crystal & space group & system & observed & functional & remark & result \\
\hline
ZrS$_{3}$ & P2$_{1}$/m & - & highest zone-centre phonon 527 cm⁻¹ (monoclinic ZrS3 type, Raman spectroscopy) & vdW-DF-cx & without LO-TO splitting & top zone-centre optical mode 507 cm^-1 \\
Ti$_{2}$InC MAX phase & - & - & - & r2SCANh & - & shear modulus (isotropic average) 111 GPa; E$_{iso}$ 265 GPa; Poisson's ratio (polycrystalline average) 0.192; elastic tensor component C$_{11}$ 320 GPa; elastic tensor component C$_{12}$ 74.4 GPa; elastic tensor component C$_{13}$ 57.5 GPa \\
K4Ge(P2S6)2 & C2/c & - & volume 25.91 Å³/atom (293 K, diffraction) & AM05 & - & volume per atom 28.5 Å3/atom \\
CsSbS$_{2}$ & P2$_{1}$/c & based on the r²SCAN-rVV10 crystal structure & - & PBEsol-1/2 & - & calculated smallest direct band-gap energy E$_{g}$,dir 2.64 eV \\
scheelite-type CaMoO4 & I41/a & - & a = 5.226, c = 11.43 Å (scheelite, 298 K, X-ray diffraction) & r2SCAN+D3 & - & lattice parameter a 5.204 Å; cell length c 11.318 Å \\
Fe2MnSi & Fm-3m & - & ordered moment 2.3 μB (L2_1 full Heusler, for Mn, neutron diffraction) & r2SCAN & - & Fe spin moment 0.89 μB; Mn spin moment 2.76 μB \\
B1 RbCl & - & - & Young's modulus 19.73 GPa (NaCl structure, polycrystal, 298 K, Voigt-Reuss-Hill average of single-crystal constants, from single-crystal elastic constants) & r2SCAN & - & E$_{iso}$ 21.5 GPa \\
rocksalt CaTe & Fm$\bar{3}$m & - & bulk modulus 42 GPa (powder) & HSE06 & - & bulk modulus B$_{0}$ 39 GPa \\